Calculated properties

Compound & Symmetry & System & expt. & Theory & Remark & V/N [Å³/atom] \\
\hline
C6H10Cl4N4Pt & P-1, no. 2 & - & volume = 12.15 Å³/atom (293 K, diffraction) & rVV10 & - & 12.4 \\
CsTlIn2ICl3 & Pm, no. 6 & - & - & PET-OMat-S (machine-learned potential) & doubtful: it relaxed to a cell whose proportions differ from the given one's by over 8% & 41.5 \\
Cd6S3Se2Te & R3m & - & - & DFT (r2SCAN) & - & 28.2 \\
V2Sn & I4/mmm & - & - & PET-OMat-S (machine-learned potential) & - & 16.0 \\
La2Cu2O5 & Pbam, no. 55 & - & volume = 12.44 Å³/atom (10 K, diffraction) & DFT (r2SCAN) & - & 12.4 \\
Y6O3N2 & C2/m & - & - & DFT (r2SCAN) & - & 15.7 \\
BaSrIn4O8 & Pm & - & - & DFT (PBEsol) & - & 15.2 \\
Mo2As3 & C2/m, no. 12 & under biaxial strain of -0.8% in the (001) plane & - & DFT (PBEsol) & - & 16.7 \\
VIr3 & I4/mmm, no. 139 & - & VIr3 (Pm-3m): volume = 13.85 Å³/atom (diffraction) & r2SCAN+rVV10 & - & 13.7 \\
Ni2GeSi & P21/m, no. 11 & under biaxial strain of +1% in the (001) plane & - & DFT (PBEsol) & - & 12.6 \\
Mo4Al2CN & P-31m, no. 162 & - & - & DFT (PBEsol) & - & 12.9 \\
In4AlNSb4 & R3m, no. 160 & - & - & DFT (PBEsol) & - & 29.6 \\
Sb2SSe2 & Cc & - & - & DFT (PBEsol) & - & 28.8 \\
Sc2Pt6B & Fm-3m, no. 225 & - & - & AM05 & - & 14.9 \\
BaSrNH & Cm, no. 8 & under biaxial strain of +2% in the (010) plane & - & PET-MAD-S 1.6+D3(BJ) (machine-learned potential) & - & 21.5 \\
B2 NiTi & - & at 4 GPa & NiTi (P21/m) at ambient pressure: volume = 13.68 Å³/atom (diffraction) & DFT (PBEsol) & - & 12.8 \\
CdI2-type hafnium ditelluride & - & under biaxial strain of -3.6% in the (0001) plane & - & DFT-LDA & - & 26.0 \\
MgAl10O16 & R3m, no. 160 & -0.8% strain applied along the [1-100] axis & - & hybrid DFT (HSE06) & - & 9.2 \\
Co4P4Se3S & R3, no. 146 & under biaxial strain of +3% in the (11-20) plane & - & hybrid DFT (HSE06) & - & 14.7 \\
InNi8CuSn2 & P3m1, no. 156 & - & - & MACE-MPA-0 (machine-learned potential) & - & 13.2 \\
BaBPO5 & P3221 & - & volume = 12.77 Å³/atom (diffraction) & MACE-MPA-0 (machine-learned potential) & - & 13.4 \\
bismuth & Pnma, no. 62 & P21/m before relaxation & Bi (R-3m): volume = 35.38 Å³/atom (diffraction) & DFT (PBEsol) & - & 33.2 \\
V3Fe & Pm-3n, no. 223 & - & - & DFT (r2SCAN) & - & 12.3 \\
Ni5Si & P-62m, no. 189 & - & - & DFT (PBEsol) & - & 10.3 \\